Calculated properties

orthorhombic Co3Ni5B4 [Amm2] by PBE (remark: doubtful) → magnetic moment per atom 0.2 μB per atom
tetragonal Cd4CF4 [I4/mmm] by PBE → average electron effective mass 0.20 m_e
wurtzite indium nitride [P6_3mc] by SevenNet-l3i5 (machine-learned potential) → V/N 16 Å³ per atom; vs experiment: volume = 15.39 Å³/atom (diffraction)
C15 YIr2 [Fd-3m], -1% biaxial strain in the (001) plane by PBE → density of electronic states g(E) within roughly 0.2 eV on either side of the Fermi level 0.601 states/eV per atom
tetragonal La2FeAlO6 [P4/mmm] by r2SCAN → magnetic moment per atom 0.5 μB per atom
tetragonal TiMoN [I4_1md], under biaxial strain of +0.8% in the (001) plane by SevenNet-l3i5 (machine-learned potential) → elastic strain energy 2.100 meV per atom, mean in-plane stress σ∥ (positive = tensile) 3.349 GPa
WMo3Te8 [Pmm2], +3% shear strain between [010] and [001] by rev-vdW-DF2 → avg. NN distance rNN 2.729 Å, minimum first-shell distance around Te 2.728 Å, longest Te–neighbour distance in the first coordination sphere 2.738 Å
tetragonal K2TiMoS6 [P4/mmm], 6 GPa by PBE → V/N 20 Å³ per atom
cubic InAlO3 [Pm-3m] by LDA → density of electronic states g(E) within roughly 0.2 eV on either side of the Fermi level 0.296 states/eV per atom
trigonal LaYS3 (lanthanum yttrium sulfide) [P3m1], uniaxial strain ε = +1.2% along [0001] by HSE06 → theoretical direct band gap 3.154 eV; vs experiment: unstrained LaYS3 (P21/m): band gap = 2.0 eV (at an unstated temperature)
tetragonal HfZrS4 [P4/nbm] by PBEsol → theoretical direct band gap 0.708 eV
half-Heusler yttrium platinum antimonide, under biaxial strain of +1% in the (001) plane by PET-OMat-S (machine-learned potential) → elastic strain energy 2.551 meV per atom, mean in-plane stress σ∥ (positive = tensile) 1.665 GPa
BiSbN2F2, sheet by HSE06+D3(BJ) → E_vac − E_CBM 4.2 eV
tetragonal Fe3Pt2 [P4/mmm], spin-polarized, FM by PBEsol → K0 216 GPa
Cu2FeSn [Amm2], at 2 GPa by PBE → magnetic moment per atom 0.6 μB per atom
tetragonal PdPb2 [I4/mcm], under biaxial strain of +1.5% in the (001) plane by LDA → density of electronic states g(E) within roughly 0.2 eV on either side of the Fermi level 0.517 states/eV per atom
WVS2Se2, ultrathin sheet by PBE → avg. NN distance rNN 2.424 Å, geometric thickness (center to center of the outermost atoms) 3.388 Å, unit cell dimension a 3.254 Å, b-axis length 11.32 Å, mean distance between the vanadium site and the 6 closest atoms 2.433 Å
trigonal Ga6Al2TeSe7 [P3m1], 4 GPa by r²SCAN+D3(BJ) → volumetric change -9.089 %
hexagonal Zr6FeTe2 [P-62m] by r2SCAN → V/N 21 Å³ per atom
InNaO [P4/mmm] by WC → density of electronic states g(E) within roughly 0.2 eV on either side of the Fermi level 0.214 states/eV per atom, average Fermi velocity 5.465 10⁵ m/s
cubic TaW3 [Fm-3m] by LAK → V/N 17 Å³ per atom
hexagonal RhCo3 [P-6m2] by LDA → theoretical bandgap 0.0 eV
monoclinic Cd5ZnSSe5 [Cm], uniaxial strain ε = +1.2% along [010] by LAK → theoretical bandgap 1.5 eV
trigonal HfSSe [P3m1], +3% biaxial strain parallel to (0001), zero out-of-plane strain by GW (G0W0@LDA) → theoretical bandgap 1.5 eV